Calculated properties

PBEsol, at 300 K with vibrations predicts that Al7 Ni3 (Im-3m) has a PBEsol volume at room temperature including vibrational effects of 14.54 A^3/atom.

PBEsol, at 300 K with vibrations predicts that NaBiTe2 (R-3m) has a PBEsol volume at room temperature including vibrational effects of 32.63 A^3/atom.

PBEsol, at 300 K with vibrations gives Rh1 Si3 Th1 (I4mm) a PBEsol volume at room temperature including vibrational effects of 17.37 A^3/atom.

PBEsol, at 300 K with vibrations gives Ga3 P2 Si5 (R3m) a PBEsol volume at room temperature including vibrational effects of 20.47 A^3/atom.

PBEsol, at 300 K with vibrations gives Zr3B4C (R-3m) a PBEsol volume at room temperature including vibrational effects of 10.85 A^3/atom.

PBEsol, at 300 K with vibrations gives Au4 Tl3 (R-3m) a PBEsol volume at room temperature including vibrational effects of 22.25 A^3/atom.

PBEsol, at 300 K with vibrations predicts that Ag1 Sn3 Zr5 (P6_3/mcm) has a PBEsol volume at room temperature including vibrational effects of 21.30 A^3/atom.

PBEsol, at 300 K with vibrations predicts that Zr3Nb2Sn3B (P63/mcm) has a PBEsol volume at room temperature including vibrational effects of 18.78 A^3/atom.

PBEsol, at 300 K with vibrations predicts that N4 Nd3 Th1 (Pm-3m) has a PBEsol volume at room temperature including vibrational effects of 16.84 A^3/atom.

PBEsol, at 300 K with vibrations gives Cu1 Ge2 P2 (I4_1/amd) a PBEsol volume at room temperature including vibrational effects of 19.31 A^3/atom.

PBEsol, at 300 K with vibrations gives OsBeGe (I4mm) a PBEsol volume at room temperature including vibrational effects of 12.13 A^3/atom.

PBEsol, at 300 K with vibrations gives Al3 C4 Hf1 Sc1 (P6_3mc) a PBEsol volume at room temperature including vibrational effects of 11.81 A^3/atom.

PBEsol, at 300 K with vibrations predicts that Mo2NiAl2B2 (Cmmm) has a PBEsol volume at room temperature including vibrational effects of 11.40 A^3/atom.

PBEsol, at 300 K with vibrations predicts that Ag1 In1 Tm2 (P4/mmm) has a PBEsol volume at room temperature including vibrational effects of 23.50 A^3/atom.

PBEsol, at 300 K with vibrations gives Mo1 P1 V2 (P4_2/mmc) a PBEsol volume at room temperature including vibrational effects of 12.79 A^3/atom.

PBEsol, at 300 K with vibrations predicts that NaHoGa4 (P-6m2) has a PBEsol volume at room temperature including vibrational effects of 19.44 A^3/atom.

PBEsol, at 300 K with vibrations predicts that SrOs4Sb12 (Im-3) has a PBEsol volume at room temperature including vibrational effects of 24.05 A^3/atom.

PBEsol, at 300 K with vibrations predicts that Gd3B2N3 (Cmmm) has a PBEsol volume at room temperature including vibrational effects of 12.80 A^3/atom.

PBEsol, at 300 K with vibrations predicts that Ga3 Li1 Ni2 (Immm) has a PBEsol volume at room temperature including vibrational effects of 12.43 A^3/atom.

PBEsol, at 300 K with vibrations gives Nd2ThN3 (Immm) a PBEsol volume at room temperature including vibrational effects of 16.89 A^3/atom.

PBEsol, at 300 K with vibrations gives Cu5ZnAl3 (P-62m) a PBEsol volume at room temperature including vibrational effects of 12.89 A^3/atom.

PBEsol, at 300 K with vibrations predicts that SrLaNi4P4 (Cmmm) has a PBEsol volume at room temperature including vibrational effects of 15.16 A^3/atom.

When TmCd (Pm-3m) is measured, the volume is 24.21 Å³/atom (diffraction). PBEsol, at 300 K with vibrations predicts that CsCl-type TmCd (Pm-3m) has a PBEsol volume at room temperature including vibrational effects of 24.21 A^3/atom.

When CdSe (P63mc) is measured, the volume is 28.05 Å³/atom (diffraction). PBEsol, at 300 K with vibrations gives zinc-blende CdSe a PBEsol volume at room temperature including vibrational effects of 28.25 A^3/atom.

PBEsol, at 300 K with vibrations predicts that LiZn2 (Cmmm) has a PBEsol volume at room temperature including vibrational effects of 14.11 A^3/atom.

PBEsol, at 300 K with vibrations gives HfTiC2 (R-3m) a PBEsol volume at room temperature including vibrational effects of 11.18 A^3/atom.

PBEsol, at 300 K with vibrations gives Al1 P1 (P4_2/mnm) a PBEsol volume at room temperature including vibrational effects of 21.55 A^3/atom.

PBEsol, at 300 K with vibrations gives Ag2 Al1 (Pnma) a PBEsol volume at room temperature including vibrational effects of 16.43 A^3/atom.

Measurements on La3Se4 (I-43d) find a volume of 26.45 Å³/atom (diffraction). PBEsol, at 300 K with vibrations predicts that La3Se4 (I-43d) has a PBEsol volume at room temperature including vibrational effects of 25.94 A^3/atom.

PBEsol, at 300 K with vibrations gives Eu1 O5 Sr1 Ti2 (P4/mmm) a PBEsol volume at room temperature including vibrational effects of 12.63 A^3/atom.

Experiment gives GaAs (F-43m) a volume of 22.59 Å³/atom (diffraction). PBEsol, at 300 K with vibrations gives zinc-blende GaAs (F-43m) a PBEsol volume at room temperature including vibrational effects of 22.81 A^3/atom.

PBEsol, at 300 K with vibrations gives La3 Th5 (Im-3m) a PBEsol volume at room temperature including vibrational effects of 31.32 A^3/atom.